First-principles data

Task: estimate the GGA-PBEsol result for hcp Zn (P63/mmc) (remark: doubtful).
Answer: mean magnitude of the group velocity on the Fermi surface 13.55 10⁵ m/s

Task: estimate the GGA-PBEsol result for cubic SrF$_2$.
Answer: lowest q = 0 optical phonon frequency ν$_{opt}$ (minus sign if imaginary) 215.2 1/cm, Tr(κ$_L$)/3 at 300 K 7.925 W/(m K) and lattice thermal conductivity (κ$_{xx}$ + κ$_{yy}$ + κ$_{zz}$)/3 at 300 K with one isotope per element 7.935 W/(m K)
Measurements on SrF2 (Fm-3m) find a thermal conductivity of 9.035 W/(m K) (300 K).

Task: estimate the GGA-PBE result for B1 SrSe.
Answer: v$_L$ (polycrystal) 4.190 km/s, polycrystalline transverse sound velocity 2.480 km/s and elastic Debye temperature θ$_D$ 259.6 K

Task: estimate the AM05 result for ZrTaC2 (P4/mmm) (1 + 1 superlattice) (remark: doubtful).
Answer: electronic DOS in a window of about ±0.4 eV centered on the Fermi energy 0.278 states/eV per atom

Q: What does GGA-PBEsol give for CsCl-type YZn?
A: The modulus of rigidity (Hill average) is 35.17 GPa, the E$_{Hill}$ is 89.79 GPa, the C11 is 97.06 GPa, the C12 is 51.97 GPa, the C44 is 47.38 GPa and the Hill-averaged Poisson ratio is 0.277.
Experiment gives it a C11 of 94 GPa, a C12 of 46.5 GPa (single crystal, single-crystal measurement) and a C44 of 47.3 GPa (single crystal, single-crystal measurement).

Q: What does r²SCAN give for PtAl (I41/amd) (on the lattice of PtCu)?
A: The in-plane ρ$_0$ × λ (⊥ c) is 11.65 10⁻¹⁶ Ω m² and the (ρλ)_c is 13.73 10⁻¹⁶ Ω m².

Task: estimate the DFT-LDA result for CaAuAs (F-43m).
Answer: calculated energy gap 0.00 eV

Q: What does GGA-PBEsol give for delafossite CuAlO$_2$ (R$\bar{3}$m, #166) (uniaxially strained by +1.5% along [11$\bar{2}$0])?
A: The unit cell dimension c is 16.89 Å, the mass density is 5.074 g/cm^3, the average nearest-neighbor distance ⟨d$_{NN}$⟩ is 1.867 Å, the shortest Al–neighbor distance in the first coordination shell is 1.902 Å, the longest Al–X distance (X = first-shell neighbor) is 1.920 Å and the avg. transverse strain ε$_T$ is -0.258 %.
Experimentally, unstrained CuAlO2 (delafossite, R-3m) has a = 2.852, c = 16.83 Å (powder X-ray diffraction). Experimentally, unstrained CuAlO2 (rhombohedral, R-3m) has a density of 5.104 g/cm³ (X-ray).

Q: What does r²SCAN give for D03 Cu$_3$Al (at 10 gigapascals)?
A: The unit cell dimension a is 5.671 Å, the mass density is 7.925 g/cm^3, the average nearest-neighbor distance ⟨d$_{NN}$⟩ is 2.456 Å, the shortest Al–neighbor distance in the first coordination shell is 2.456 Å, the longest Al–X distance (X = first-shell neighbor) is 2.456 Å and the ΔV/V is -5.617 %.
Experimentally, Cu3Al (DO_3, Fm-3m) at ambient pressure has a = 5.84 Å.

Task: estimate the AM05 result for ScAgSe$_2$ (scandium silver selenide) (P$\bar{3}$m1, #164) (ε$_{biax}$ = +1.5% in the (0001) plane, all other strains zero).
Answer: electron band mass 0.52 mₑ

Task: estimate the DFT-LDA result for SnSiGe2 (P-4m2).
Answer: E$_{form}$ 0.06 eV per atom

Q: What does revTPSS give for CaPd$_2$As$_2$ (calcium palladium arsenide) (I4/mmm, #139) (fixed CaFe$_2$As$_2$ cell)?
A: The electronic DOS in a window of about ±0.2 eV centered on the Fermi energy is 0.400 states/eV per atom.